Ni2VS4 in I-42m
functional: PBEsol
net magnetic moment μ: 0.0 μ_B/atom

rutile tantalum(IV) oxide in P42/mnm
functional: r2SCAN+rVV10
atomic volume: 12 Å3/atom
lab value: TaO2 (I41/a): volume 11.31 Å³/atom (diffraction)

anti-rutile dititanium nitride
functional: r2SCAN+rVV10
heat of formation: -1.5 eV per atom
lab value: formation enthalpy -397.4 kJ/mol, or -1.373 eV/atom (handbook value quoted as experimental)

cadmium silicon diphosphide chalcopyrite
functional: r²SCAN
net magnetic moment μ: 0.0 μ_B/atom

cubic In3Ac in Pm-3m
functional: r²SCAN
calculated density: 8.03 g/cc
E_hull (compound itself excluded from the hull): 72 meV/atom
E_coh per atom: 3.17 eV per atom
density of states at the Fermi level: 0.56 per eV per atom

trigonal LiSiS in P-3m1
functional: HSE06
atomic volume: 19 Å3/atom

tetragonal hafnium(IV) silicate in I41/amd
functional: r²SCAN
heat of formation: -3.5 eV per atom
lab value: formation enthalpy -2050 kJ/mol, or -3.542 eV/atom (powder, 298 K, drop solution calorimetry)

Ba5Ga5Sn in P-6m2
functional: r2SCAN, for the best-conducting or the mean polarisation
lowest plasmon resonance energy (max-conductivity or avg. polarization): 9.91 eV